Simulation summary

| Crystal | Symmetry | System | measured | Theory | Remark | Result |
|---|---|---|---|---|---|---|
| LiCrRu2 | Fm-3m | biaxial ε_∥ = +0.5%, (001) plane | - | WC | - | density of states within about 0.2 eV of the Fermi level 0.821 states/eV per atom; mean Fermi velocity 3.446 10⁵ m/s |
| HgZn3S2Se2 | Cm | +1.5% uniaxial strain along [100] | - | MACE-MPA-0 (machine-learned potential) | - | volume 24 Å³ per atom |
| La3NiSnO8 | Cmcm | - | - | PBE+U | - | lattice constant a 6.055 Å; lattice constant b 16.72 Å; lattice constant c 7.786 Å |
| InGaMgO4 | R3m | -0.5% uniaxial strain along [0001] | - | PET-MAD-S 1.6 (machine-learned potential) | - | volume 12 Å³ per atom |
| Tl2Pb2CuO6 | I4/mmm | keeping the Tl2Ba2CuO6 lattice | - | r2SCAN | - | density of states within about 0.4 eV of the Fermi level 0.073 states/eV per atom |
| ZrSe2 | Fm-3m | - | - | PBEsol | - | volume 23 Å³ per atom |
| HfZr3Se8 | R-3m | - | - | PBEsol | - | formation energy -1.1 eV per atom |
| Cs2Cd2Cl3I3 | P-4m2 | - | - | PBEsol | doubtful: the gap is so narrow that the bands may be inverted | mean electron effective mass 0.15 electron masses |
| Pt3PdGeSi3 | Pm | - | - | optB88-vdW | - | formation energy -0.5 eV per atom |
| VSnTe4 | P2/m | - | - | PBE+D3(BJ) | - | density of states within about 0.4 eV of the Fermi level 0.651 states/eV per atom; largest spin moment on one atom 1.119 μB |
| In2PAs | P-4m2 | +1% uniaxial strain parallel to [001] | - | SevenNet-l3i5+D3(BJ) (machine-learned potential) | - | lowest optical phonon at the zone centre (negative if imaginary) 62.18 cm⁻¹ |
| Ru3Pt | Pmm2 | -0.8% uniaxial strain parallel to [010] | - | PET-OMat-S (machine-learned potential) | - | volume 14 Å³ per atom |
| Pd4GeSi3 | Pm | - | - | MACE-MPA-0 (machine-learned potential) | - | formation energy -0.5 eV per atom |
| WMoSe4 | Pmma | - | Mo0.5W0.5Se2 (monolayer, P63/mmc): optical gap = 1.57 eV (monolayer, 300 K, photoluminescence) | GW (G0W0@PBE) | - | calculated band gap 1.2 eV |
| HfCoB2 | I-4m2 | - | - | PBE | - | density of states within about 0.2 eV of the Fermi level 0.705 states/eV per atom |
| Pb2SnNb3O9 | P4/mmm | +3% shear strain between [001] and [100] | - | PBEsol | - | density of states within about 0.4 eV of the Fermi level 0.345 states/eV per atom; energy relative to the unstrained cell 0.198 meV/atom; shear stress 0.347 GPa |
| HfZrGeSiO8 | I-4 | +0.75% uniaxial strain along [100] | - | PET-MAD-S 1.6+D3(BJ) (machine-learned potential) | - | volume 10 Å³ per atom |
| 2H-SiC | P63mc | -2.25% uniaxial strain along [11-20] | unstrained SiC (cubic, F-43m): smallest direct gap = 6.0 eV (300 K) | PBE | - | calculated smallest direct gap 4.034 eV |
| alpha-GeTe | R3m | - | - | PBEsol | - | lowest optical phonon at the zone centre (negative if imaginary) 78.20 cm⁻¹ |
| Hf5SiN8 | R-3m | - | - | PBE | doubtful: it includes the strain energy of another functional's geometry | formation energy -1.5 eV per atom |
| BiGaO3 | R-3c | keeping the InGaO3 lattice | - | PBE | - | calculated smallest direct gap 2.670 eV |
| BaTaO3 | Pm-3m | - | - | LDA | - | density of states within about 0.2 eV of the Fermi level 0.225 states/eV per atom |
| Li3As | P63/mmc | - | - | PBEsol | - | calculated band gap 0.6 eV |
| ZnSiO3 | C2/m | - | - | GLLB-SC | - | mean electron effective mass 0.38 electron masses |
| Pb3S2Se | I4/mmm | - | - | SevenNet-l3i5 (machine-learned potential) | - | elastic constant C44 7.58 GPa; Poisson's ratio (Hill average) 0.334; longitudinal speed of sound in a polycrystal 3.147 km/s; transverse speed of sound in a polycrystal 1.572 km/s; elastic Debye temperature 172.7 K |
| Ti2RuFeO6 | R3 | P = 1.5 GPa | - | PBEsol | - | calculated band gap 0.6 eV |
| Ta5SbAs3 | Cm | +2% biaxial strain in the (001) plane, other dimensions held | - | r2SCAN | - | density of states within about 0.2 eV of the Fermi level 0.350 states/eV per atom |
| ScPb2NbO6 | Pmm2 | +0.8% uniaxial strain parallel to [010] | - | MACE-MPA-0 (machine-learned potential) | - | volume 15 Å³ per atom |
| LaLuO3 | P3m1 | -2.4% biaxial strain in the (0001) plane | - | PBE | without LO-TO splitting | highest zone-center phonon frequency 508 cm⁻¹ |
| NaSb | P21/c | biaxial ε_∥ = -0.8%, (100) plane | unstrained NaSb (monoclinic, P21/c): band gap = 0.8 eV (approximate) | r2SCAN | - | calculated band gap 0.7 eV |
| SrPbHfTiO6 | I-4 | -1% biaxial strain in the (100) plane | - | PBEsol | - | energy relative to the unstrained cell 2.952 meV/atom; mean in-plane stress, positive in tension -3.537 GPa |
| WReS2Se2 | P-6m2 | - | - | LDA (VWN) | - | density of states within about 0.2 eV of the Fermi level 0.373 states/eV per atom |